Q: What does r2SCAN meta-GGA give for substitutional In on the Mg site in CaMgGa2 (#225) (1 out of 8)?
A: The lattice parameter along the a axis is 6.979 Å, the ⟨dNN⟩ (dopant site, 8-fold coordination) is 3.051 Å and the lattice volume change on a per-atom basis is 0.450 %.

Q: What does GGA-PBEsol give for BaSrNiMoO6 (#216)?
A: The lattice parameter along the a axis is 7.900 Å.

Q: What does r2SCAN meta-GGA give for Mo4MgAl19 (#5) (distant dopant pair)?
A: The lattice parameter along the a axis is 16.91 Å, the b lattice parameter is 9.765 Å, the unit-cell edge length c is 8.894 Å and the closest separation of the Mg atom pair is 4.702 Å.

Task: estimate the r2SCAN meta-GGA result for substitutional Cl on the S site in AgCd2TlS4 (#121) (1 out of 16).
Answer: lattice parameter along the a axis 5.928 Å, unit-cell edge length c 11.83 Å, ⟨dNN⟩ (dopant site, 4-fold coordination) 2.813 Å and lattice volume change on a per-atom basis 1.698 %

Q: What does r2SCAN meta-GGA give for Ca2ZnGa6 (C2/m)?
A: The lattice parameter along the a axis is 10.25 Å, the b lattice parameter is 5.902 Å, the unit-cell edge length c is 6.098 Å, the calculated density is 5.296 g cm⁻³, the average nearest-neighbor distance is 2.725 Å and the β angle of the conventional unit cell is 106.6 deg.

Q: What does r2SCAN meta-GGA give for substitutional Pt on the Co site (4-fold site) in FeCo6P4 (#187) (1 out of 18) (remark: not the ground state)?
A: The lattice parameter along the a axis is 6.559 Å, the unit-cell edge length c is 3.285 Å, the ⟨dNN⟩ (dopant site, 4-fold coordination) is 2.367 Å and the lattice volume change on a per-atom basis is 1.987 %.

Task: estimate the r2SCAN meta-GGA result for substitutional Cd on the Zn site in ilmenite-type zinc metatitanate (#148) (1 out of 8).
Answer: lattice parameter along the a axis 5.097 Å, unit-cell edge length c 13.99 Å, ⟨dNN⟩ (dopant site, 6-fold coordination) 2.254 Å and lattice volume change on a per-atom basis 1.861 %

Task: estimate the r2SCAN meta-GGA result for WPd9Zn2 (#123).
Answer: lattice parameter along the a axis 3.872 Å and unit-cell edge length c 11.74 Å

Task: estimate the r2SCAN meta-GGA result for NbVC (#12).
Answer: lattice parameter along the a axis 10.78 Å, b lattice parameter 3.018 Å, unit-cell edge length c 5.225 Å, calculated density 6.839 g cm⁻³, average nearest-neighbor distance 2.101 Å and β angle of the conventional unit cell 117.0 deg

Q: What does r2SCAN meta-GGA give for D022 Pd3In?
A: The lattice parameter along the a axis is 4.121 Å and the unit-cell edge length c is 7.531 Å.
Experimentally, Pd3In (I4/mmm) has a = 4.1, c = 7.476 Å.

Q: What does r2SCAN meta-GGA give for substitutional Zr on the vanadium site in MgCuVO4 (#63) (1 out of 4)?
A: The lattice parameter along the a axis is 5.749 Å, the b lattice parameter is 8.690 Å, the unit-cell edge length c is 6.383 Å, the ⟨dNN⟩ (dopant site, 4-fold coordination) is 1.955 Å and the lattice volume change on a per-atom basis is 3.872 %.

Task: estimate the r2SCAN+D3(BJ) result for substitutional Cd on the Ta site (site 2 of 2) in 4Hb-tantalum disulphide (1 out of 12).
Answer: lattice parameter along the a axis 3.375 Å, unit-cell edge length c 23.82 Å, ⟨dNN⟩ (dopant site, 6-fold coordination) 2.673 Å and lattice volume change on a per-atom basis 2.323 %

Q: What does GGA-PBEsol give for L12 PuPd3 (#221)?
A: The lattice parameter along the a axis is 4.037 Å, the calculated density is 14.22 g cm⁻³, the average nearest-neighbor distance is 2.855 Å and the minimum distance between any two atoms is 2.855 Å.
Measurements on it find a = 4.102 Å (AuCu3 type).

Task: estimate the r2SCAN meta-GGA result for C substituting for N (site 1 of 2) in ScZr5N6 (C2/m) (1 in 18).
Answer: lattice parameter along the a axis 5.608 Å, b lattice parameter 9.720 Å, unit-cell edge length c 5.601 Å, ⟨dNN⟩ (dopant site, 6-fold coordination) 2.266 Å and lattice volume change on a per-atom basis 0.511 %

Task: estimate the r2SCAN meta-GGA result for CuAsO4 (I41md).
Answer: lattice parameter along the a axis 6.314 Å, unit-cell edge length c 5.744 Å, calculated density 5.873 g cm⁻³, average nearest-neighbor distance 1.820 Å and minimum distance between any two atoms 1.796 Å

Q: What does r2SCAN meta-GGA give for Co5Ga4Al (#123)?
A: The lattice parameter along the a axis is 2.841 Å, the unit-cell edge length c is 14.19 Å, the calculated density is 8.708 g cm⁻³, the average nearest-neighbor distance is 2.458 Å and the minimum distance between any two atoms is 2.453 Å.

Q: What does r2SCAN meta-GGA give for Cu substituting for Pd in TaPd2 (Immm) (1 in 18)?
A: The lattice parameter along the a axis is 2.864 Å, the b lattice parameter is 3.847 Å, the unit-cell edge length c is 8.406 Å, the ⟨dNN⟩ (dopant site, 12-fold coordination) is 2.775 Å and the lattice volume change on a per-atom basis is -0.616 %.

Task: estimate the r2SCAN meta-GGA result for substitutional Sn on the Zr site in Zr3O (#167) (1 out of 24).
Answer: lattice parameter along the a axis 5.652 Å, unit-cell edge length c 15.57 Å, ⟨dNN⟩ (dopant site, 2-fold coordination) 2.698 Å and lattice volume change on a per-atom basis 0.221 %

Q: What does r2SCAN meta-GGA give for Ga7PAs2Sb4 (#8)?
A: The lattice parameter along the a axis is 7.243 Å, the b lattice parameter is 4.177 Å and the unit-cell edge length c is 24.03 Å.

Q: What does r2SCAN meta-GGA give for Sr2NiTeO6 (#87) (remark: not the ground state)?
A: The lattice parameter along the a axis is 5.552 Å and the unit-cell edge length c is 8.026 Å.

Q: What does HSE06 hybrid DFT give for Sr2CaO3 (#164)?
A: The lattice parameter along the a axis is 3.559 Å, the unit-cell edge length c is 8.739 Å, the calculated density is 4.561 g cm⁻³, the average nearest-neighbor distance is 2.505 Å and the minimum distance between any two atoms is 2.460 Å.

Q: What does r2SCAN meta-GGA give for YIr4Ga6 (#121)?
A: The lattice parameter along the a axis is 6.528 Å, the unit-cell edge length c is 9.235 Å, the calculated density is 10.77 g cm⁻³, the average nearest-neighbor distance is 2.478 Å and the minimum distance between any two atoms is 2.406 Å.

Q: What does r2SCAN meta-GGA give for substitutional Ta on the Nb site (site 3 of 6) in Nb3S5 (#1) (1 out of 12)?
A: The lattice parameter along the a axis is 5.834 Å, the b lattice parameter is 7.149 Å, the unit-cell edge length c is 7.917 Å, the ⟨dNN⟩ (dopant site, 6-fold coordination) is 2.485 Å and the lattice volume change on a per-atom basis is -0.094 %.

Task: estimate the r2SCAN meta-GGA result for Mo3ScCo8 (C2) (far pair) (remark: doubtful).
Answer: lattice parameter along the a axis 10.04 Å, b lattice parameter 8.755 Å, unit-cell edge length c 6.936 Å and closest separation of the Sc atom pair 3.641 Å

Q: What does r2SCAN meta-GGA give for substitutional Cd on the In site (site 1 of 2) in InSnSb (#160) (1 out of 8)?
A: The lattice parameter along the a axis is 4.279 Å, the unit-cell edge length c is 33.77 Å, the ⟨dNN⟩ (dopant site, 6-fold coordination) is 3.164 Å and the lattice volume change on a per-atom basis is -0.287 %.

Q: What does r2SCAN+rVV10 give for TiMo3Se3Te5 (#1)?
A: The lattice parameter along the a axis is 3.489 Å, the b lattice parameter is 6.063 Å and the unit-cell edge length c is 14.08 Å.

Task: estimate the HSE06 hybrid DFT result for lanthanum orthoniobate (LaNbO4) (#13).
Answer: lattice parameter along the a axis 5.284 Å, b lattice parameter 5.711 Å, unit-cell edge length c 5.475 Å, calculated density 5.979 g cm⁻³, average nearest-neighbor distance 1.985 Å and β angle of the conventional unit cell 95.93 deg
Measurements on LaNbO4 (monoclinic, C2/c) find a density of 5.906 g/cm³ (powder, X-ray density, XRD unit cell).

Q: What does HSE06 hybrid DFT give for Rb2PdH2 (#139)?
A: The lattice parameter along the a axis is 4.343 Å, the unit-cell edge length c is 12.88 Å, the calculated density is 3.820 g cm⁻³, the average nearest-neighbor distance is 2.214 Å and the mean bond length at the Rb site for 5-fold coordination is 3.054 Å.

Q: What does r2SCAN meta-GGA give for BaSr2Ag6 (#191)?
A: The lattice parameter along the a axis is 8.288 Å and the unit-cell edge length c is 4.195 Å.

Task: estimate the GGA-PBEsol result for trigonal tellurium.
Answer: lattice parameter along the a axis 4.315 Å and unit-cell edge length c 5.962 Å
Experiment gives it a = 4.457, c = 5.927 Å (hexagonal).

Task: estimate the r2SCAN meta-GGA result for substitutional Ga on the Ge site in Zr3Nb2Ge3 (#193) (1 out of 12).
Answer: lattice parameter along the a axis 7.945 Å, unit-cell edge length c 5.447 Å, ⟨dNN⟩ (dopant site, 11-fold coordination) 2.890 Å and lattice volume change on a per-atom basis 0.101 %

Task: estimate the r2SCAN meta-GGA result for Ag substituting for Zn (11-fold site) in LaPt4Zn6 (P-6m2) (1 in 18).
Answer: lattice parameter along the a axis 7.273 Å, unit-cell edge length c 4.094 Å, ⟨dNN⟩ (dopant site, 11-fold coordination) 2.839 Å and lattice volume change on a per-atom basis 0.703 %